Computed values

| Compound | Space group | System | Functional | Result | observed |
|---|---|---|---|---|---|
| NiBNBi | P4/nmm | sheet, 2 layers | PBE+D3(BJ) | cleavage energy 0.89 J/m² | - |
| Al3Co | Pm-3m | - | DFT-PBEsol | volume 13.3 Å³ per atom | - |
| (11-20) w-boron nitride surface | - | 10.2 Å slab | revPBE | ionization potential 6.57 eV | - |
| (101) rutile germanium dioxide surface | P4_2/mnm | 9.7 Å slab | DFT-PBEsol | computed band gap 1.77 eV | bulk GeO2 (rutile, P42/mnm): band gap 4.68 eV |
| CuAu-ordered GaAs0.5P0.5 | - | - | GW (G₀W₀@PBE) | computed band gap 1.54 eV | GaAs0.5P0.5 (alloy, F-43m): band gap 2.0 eV (300 K) |
| Pb7S6Se | C2/m | neutral S interstitial, 28-atom cell | HSE06@PBE | computed widest gap near the Fermi level 0.785 eV; computed gap between filled and empty levels 0.785 eV | - |
| nickel disilicide (NiSi2) | - | (111) film, thickness ≈ 9 Å, Cu substituted for the outermost Si | DFT-PBEsol | mean distance to the nearest neighbour 2.246 Å; height between the outermost atoms 7.328 Å; distance from a replaced site to the nearest atom of the rest of the film 2.336 Å | - |
| (11-20) ordered AlP0.5As0.5 surface | P3m1 | 7.9 Å slab | DFT (LDA) | electron affinity 3.97 eV | - |